Computed values

At the r²SCAN+D3(BJ) level, C₃₂H₁₆O₆ [P2₁/c] shows an average volume per atom of 10.0 Å³ per atom. Experiment gives it a volume of 10.56 Å³/atom (diffraction).